{"formula": "trigonal Sr2H2O2ClBr", "sg": "P3m1, No. 156", "xc": "DFT (r2SCAN)", "volume [Å³ per atom]": 19.4}
{"formula": "In4Se3S", "sg": "R3m", "case": "-0.5% uniaxial strain along [11-20]", "xc": "MACE-MPA-0+D3(BJ) (machine-learned potential)", "volume [Å³ per atom]": 29.4}
{"formula": "cubic MoRu2Zn", "sg": "Fm-3m, No. 225", "case": "at 10 GPa", "xc": "DFT-PBEsol", "volume [Å³ per atom]": 13.3}
{"formula": "cubic V3Mo", "sg": "Fm-3m, No. 225", "xc": "DFT (LDA)", "volume [Å³ per atom]": 13.1}
{"formula": "tetragonal Mg4PdSn", "sg": "I422, No. 97", "xc": "rMS-RPBEl", "volume [Å³ per atom]": 21.6}
{"formula": "rhombohedral CdHgS2", "sg": "R3m, No. 160", "xc": "DFT-PBEsol", "volume [Å³ per atom]": 25.0}
{"formula": "tetragonal Si2GeC", "sg": "P-4m2, No. 115", "xc": "GFN1-xTB (tight binding)", "volume [Å³ per atom]": 16.3}
{"formula": "monoclinic ZrTa5", "sg": "P2/m, No. 10", "xc": "SevenNet-l3i5 (machine-learned potential)", "volume [Å³ per atom]": 19.0}
{"formula": "SiGe4C", "sg": "P3m1", "xc": "SCAN", "volume [Å³ per atom]": 18.9}
{"formula": "orthorhombic FeAl", "sg": "Imma, No. 74", "measured": "FeAl (Pm-3m): volume = 12.32 Å³/atom (diffraction)", "xc": "DFT (r2SCAN)", "volume [Å³ per atom]": 12.7}
{"formula": "trigonal Ba2CaS3", "sg": "P-3m1, No. 164", "xc": "SCAN+rVV10", "volume [Å³ per atom]": 29.2}
{"formula": "trigonal W2MoGeC4", "sg": "P3m1, No. 156", "case": "+1% biaxial strain in the (11-20) plane", "xc": "DFT (r2SCAN)", "volume [Å³ per atom]": 12.7}
{"formula": "Ga2Te3", "sg": "I41md", "xc": "DFT (LDA)", "volume [Å³ per atom]": 33.5}
{"formula": "hexagonal CsAgTe", "sg": "P-6m2, No. 187", "xc": "DFT-PBEsol", "volume [Å³ per atom]": 36.1}
{"formula": "In2Al2NSb3", "sg": "Pmm2", "xc": "rMS-RPBEl", "volume [Å³ per atom]": 26.1}
{"formula": "cubic Rh7Pt", "sg": "Fm-3m, No. 225", "xc": "DFT (r2SCAN)", "volume [Å³ per atom]": 13.9}
{"formula": "A15 Nb3Ge", "case": "-0.75% uniaxial strain along [110]", "measured": "unstrained Nb3Ge (Pm-3n): volume = 17.25 Å³/atom (diffraction)", "xc": "SevenNet-l3i5 (machine-learned potential)", "volume [Å³ per atom]": 17.3}
{"formula": "orthorhombic Ba4Mg2AgAuSn4", "sg": "Imm2, No. 44", "xc": "DFT-PBEsol", "remark": "doubtful: it relaxed to a cell whose proportions differ from the given one's by over 8%", "volume [Å³ per atom]": 31.8}
{"formula": "Hf3PbC", "sg": "Cmcm", "xc": "DFT (r2SCAN)", "volume [Å³ per atom]": 18.8}
{"formula": "monoclinic Ba3Mg2CdO6", "sg": "C2, No. 5", "xc": "MACE-MPA-0+D3(BJ) (machine-learned potential)", "volume [Å³ per atom]": 18.0}
{"formula": "Sc3Ni2Zn", "sg": "P4/mmm", "xc": "HISS", "volume [Å³ per atom]": 16.6}
{"formula": "D019 Fe3Ga", "case": "-0.8% biaxial strain in the (10-10) plane", "measured": "unstrained Fe3Ga (Pm-3m): volume = 12.67 Å³/atom (diffraction)", "xc": "DFT-PBEsol", "volume [Å³ per atom]": 11.4}
{"formula": "tetragonal Ti2Ni3Al", "sg": "P4/mmm, No. 123", "xc": "AM05", "volume [Å³ per atom]": 12.6}
{"formula": "orthorhombic TlIn4I2Br3", "sg": "Imm2, No. 44", "xc": "DFT-PBEsol", "volume [Å³ per atom]": 36.5}
{"formula": "cubic CrMn2Ga", "sg": "Fm-3m, No. 225", "xc": "DFT-PBEsol", "remark": "doubtful", "volume [Å³ per atom]": 11.3}
{"formula": "monoclinic Rh10SnPb", "sg": "C2/m, No. 12", "case": "-1% uniaxial strain along [100]", "xc": "DFT (r2SCAN)", "volume [Å³ per atom]": 14.8}
{"formula": "triclinic AgInSnTe3Se", "sg": "P1, No. 1", "xc": "DFT-PBEsol", "volume [Å³ per atom]": 31.7}
{"formula": "rhombohedral Hf3Mg2", "sg": "R-3m, No. 166", "xc": "TM", "volume [Å³ per atom]": 21.0}
{"formula": "POF", "sg": "Pna21", "xc": "rVV10", "remark": "doubtful: two programs disagree under rVV10", "volume [Å³ per atom]": 16.4}
{"formula": "rhombohedral La3Zn3SiGe2", "sg": "R32, No. 155", "xc": "DFT (LDA)", "volume [Å³ per atom]": 21.7}
{"formula": "trigonal Pd2AuIn3", "sg": "P-3m1, No. 164", "xc": "DFT (LDA)", "volume [Å³ per atom]": 17.5}
{"formula": "tetragonal CaSnSe2", "sg": "P4/mmm, No. 123", "xc": "DFT-PBEsol", "volume [Å³ per atom]": 25.9}